{"compound": "orthorhombic CoLi2Cl4", "space_group": "Cmmm", "system": "ε_biax = -4.5% in the (001) plane", "observed": "CoLi2Cl4 (low temperature orthorhombic, Cmmm): a = 7.139, b = 10.19, c = 3.594 Å (3.5 K, neutron powder diffraction, on the paper's own axes)", "method": "PBE", "a [Å]": 6.980, "length of lattice vector b [Å]": 9.794, "c lattice constant [Å]": 3.715, "theoretical density [g/cm³]": 2.806, "⟨d_NN⟩ [Å]": 2.425, "minimum first-shell distance around Co [Å]": 2.390}
{"compound": "triclinic Fe2MnCu3O6", "space_group": "P-1", "method": "r2SCAN", "net magnetization [μB per atom]": 0.00}
{"compound": "Fe9CoPt2", "space_group": "P2/m", "system": "+2.4% shear strain between [001] and [010]", "method": "PET-OMat-S (machine-learned potential)", "energy difference ΔE with respect to the unstrained lattice [meV atom⁻¹]": 2.012, "stress in shear [GPa]": 2.129}
{"compound": "In2Ga2NSb3", "space_group": "R3m", "method": "PET-OMAD-S (machine-learned potential)", "remark": "without LO-TO splitting", "maximum zone-center phonon frequency (no LO-TO splitting) [cm^-1]": 570}
{"compound": "monoclinic SnGe3Te4", "space_group": "C2/m", "method": "AM05", "V/N [Å3/atom]": 27.2}
{"compound": "rhombohedral Zr2Te3", "space_group": "R-3", "method": "r²SCAN+SOC", "electronic DOS in a window of about ±0.2 eV centered on the Fermi energy [states/eV per atom]": 0.422}
{"compound": "hexagonal TiSc6Te2", "space_group": "P-62m", "method": "MACE-MPA-0 (machine-learned potential)", "formation energy [eV atom⁻¹]": -0.52}
{"compound": "CoC2N2S2", "system": "2D slab", "method": "MACE-MPA-0 (machine-learned potential)", "remark": "without LO-TO splitting", "maximum zone-center phonon frequency (no LO-TO splitting) [cm^-1]": 2098}
{"compound": "rhombohedral GeAl2SnO6", "space_group": "R3", "method": "PBE", "theoretical energy band gap [eV]": 1.13}
{"compound": "trigonal Ge2SbAsTe5", "space_group": "P3m1", "system": "ε_biax = +1.5% in the (0001) plane", "method": "rev-vdW-DF2", "V/N [Å3/atom]": 29.3}
{"compound": "trigonal CuI (copper monoiodide)", "space_group": "P3m1", "observed": "CuI (F-43m): hole mass 1.4 m_e (from emission band temperature shift, exciton-electron collision emission)", "method": "PBE+D3(BJ)", "hole effective mass m_h* harmonically averaged over directions [m_0]": 0.642}
{"compound": "tetragonal perovskite monostrontium ruthenate", "space_group": "I4/mcm", "system": "uniaxially strained by +2.4% along [100]", "observed": "unstrained SrRuO3 (Pnma): volume 12.08 Å³/atom (diffraction)", "method": "r2SCAN", "V/N [Å3/atom]": 12.3}
{"compound": "Ho2CoGa10", "space_group": "I4/mmm", "method": "PBE", "formation energy [eV atom⁻¹]": -0.35}
{"compound": "Pb2ZrSnO6", "space_group": "P4/mmm", "method": "SevenNet-l3i5 (machine-learned potential)", "formation energy [eV atom⁻¹]": -1.88}
{"compound": "Cu2AuAg", "space_group": "Pmm2", "method": "PBEsol", "a [Å]": 2.750, "length of lattice vector b [Å]": 4.332, "c lattice constant [Å]": 4.821, "theoretical density [g/cm³]": 12.49, "⟨d_NN⟩ [Å]": 2.686, "minimum first-shell distance around Ag [Å]": 2.693}
{"compound": "rhombohedral YNaAsBr", "space_group": "R3m", "system": "under 8 GPa pressure", "method": "PET-OMAD-S (machine-learned potential)", "remark": "without LO-TO splitting", "maximum zone-center phonon frequency (no LO-TO splitting) [cm^-1]": 238}
{"compound": "Sr2SnS4", "space_group": "Ama2", "method": "HSE06@PBE", "theoretical lowest direct band-gap energy E_dir [eV]": 3.566}
{"compound": "tetragonal In2Ti3Sr3C2", "space_group": "P-4m2", "system": "constrained to the Sr3Hf3In2C2 lattice", "method": "r2SCAN", "electronic DOS in a window of about ±0.2 eV centered on the Fermi energy [states/eV per atom]": 0.570}
{"compound": "monoclinic PbSn2SeTe2", "space_group": "P2_1/m", "method": "GLLB-SC", "remark": "doubtful", "m_e* [m_0]": 0.14}
{"compound": "hexagonal vanadium disilicide", "observed": "a = 4.56, c = 6.36 Å (C40), density 4.62 g/cm³ (C40)", "method": "PBEsol", "a [Å]": 4.526, "c lattice constant [Å]": 6.319, "theoretical density [g/cm³]": 4.760, "⟨d_NN⟩ [Å]": 2.472, "minimum first-shell distance around V [Å]": 2.486, "longest V–neighbour distance in the first coordination sphere [Å]": 2.640}
{"compound": "tetragonal MoSi3O8", "space_group": "P-4m2", "system": "under 12 GPa pressure", "method": "PBE", "V/N [Å3/atom]": 9.4}
{"compound": "hexagonal boron nitride", "system": "ε_biax = -3% in the (0001) plane", "observed": "unstrained BN (P63/mmc): volume 9.04 Å³/atom (diffraction)", "method": "GFN1-xTB (tight binding)", "V/N [Å3/atom]": 8.7}
{"compound": "hexagonal Sc2BeP2S", "space_group": "P-6m2", "method": "r2SCAN", "a [Å]": 3.862, "c lattice constant [Å]": 9.911, "theoretical density [g/cm³]": 2.502, "⟨d_NN⟩ [Å]": 2.310}
{"compound": "orthorhombic TiTa2HfSi4", "space_group": "Pmm2", "method": "LDA", "theoretical energy band gap [eV]": 0.00}
{"compound": "TiZrHfSe6", "system": "2D slab, +0.75% equibiaxial in-plane strain", "method": "WC", "electron affinity χ [eV]": 5.29}
{"compound": "tetragonal VLaBaO4", "space_group": "I4mm", "method": "PBE+U", "a [Å]": 3.970, "c lattice constant [Å]": 13.13}
{"compound": "cubic Ga5Ca", "space_group": "F-43m", "method": "MACE-MPA-0 (machine-learned potential)", "V/N [Å3/atom]": 20.3}
{"compound": "cubic Zr2SrBaO6", "space_group": "Fm-3m", "method": "rSCAN", "m_e* [m_0]": 0.51}
{"compound": "bronze-phase titanium(IV) oxide", "method": "PBE", "minimum first-shell distance around O [Å]": 1.777, "longest O–neighbour distance in the first coordination sphere [Å]": 2.161}
{"compound": "orthorhombic NiPtCo2", "space_group": "Pmmm", "method": "revTPSS", "electronic DOS in a window of about ±0.2 eV centered on the Fermi energy [states/eV per atom]": 0.951, "mean magnitude of the group velocity on the Fermi surface [10⁵ m/s]": 3.209, "spin polarization near E_F [%]": -67.32, "maximum spin magnetic moment on a single atom [μ_B]": 1.847}
{"compound": "tetragonal Ti2WHfO8", "space_group": "P-4m2", "system": "ε_biax = +2% in the (110) plane", "method": "CHGNet 0.3.0 (machine-learned potential)", "V/N [Å3/atom]": 13.1}
{"compound": "heazlewoodite (trinickel disulphide)", "system": "ε_biax = +3.6% in the (11-20) plane", "method": "r2SCAN", "electronic DOS in a window of about ±0.2 eV centered on the Fermi energy [states/eV per atom]": 0.470}